Calculated properties

vacancy-ordered double perovskite cesium hexaiodohafnate, holes / r²SCAN + SOC / (S²σ/τ)_max at room temperature subject to abs(S) ≥ 100 μV/K 19 ×10¹⁰ W/(m K² s)
Ag2InAsS4 [P1, No. 1] / r²SCAN / refractive index n for polarisation along θ = 78° from z, φ = −171° from x 3.007 / refractive index n for polarisation along θ = 61° from z, φ = 92° from x 3.071 / refractive index n for polarisation along θ = 32° from z, φ = −60° from x 3.188
NaErS2 [R-3m, No. 166], at 600 K / r²SCAN / κL 2.0 W/(m K) / lattice thermal conductivity κl in the absence of isotopic disorder 2.1 W/(m K) / phonon thermal conductivity for a grain size of 100 nm 1.7 W/(m K) / thermal diffusivity of the lattice 1.1 mm²/s / constant-volume volumetric heat capacity ρc_v 1.84 MJ/(m³ K) / heat-capacity-weighted anharmonic linewidth-to-frequency ratio in percent 4.8
Ba2Sb2O7 [Imma, No. 74], at 300 K / r²SCAN / frequency at 50% cumulative lattice thermal conductivity for 100 nm grains 79 1/cm / frequency at 90% cumulative lattice thermal conductivity for 100 nm grains 309 1/cm
Sc2Zr3Fe2 [C2/m, No. 12], at 300 K / r²SCAN (remark: metallic, and in good metals electrons carry most of the heat; the lattice part leaves out scattering by electrons, so may be too high) / a-axis lattice thermal conductivity 4.7 W/(m K) / LTC along the b-axis 6.7 W/(m K) / c-axis lattice thermal conductivity 5.2 W/(m K)
huntite-type YSc3(BO3)4 / r²SCAN (remark: signs depend on the cell's orientation) / piezoelectric matrix element d11 (strain-charge form) 7.3 pC/N / piezoelectric matrix element d14 (strain-charge form) -18.6 pC/N
hexagonal rubidium trifluorozincate / r²SCAN / cell volume per atom 14.4 Å³ per atom; vs measured: volume = 14.50 Å³/atom (diffraction)
Sc(NH3)Br3 [P-1, No. 2] / r²SCAN and r²SCAN+rVV10 / highest polar longitudinal optical phonon frequency 3494 1/cm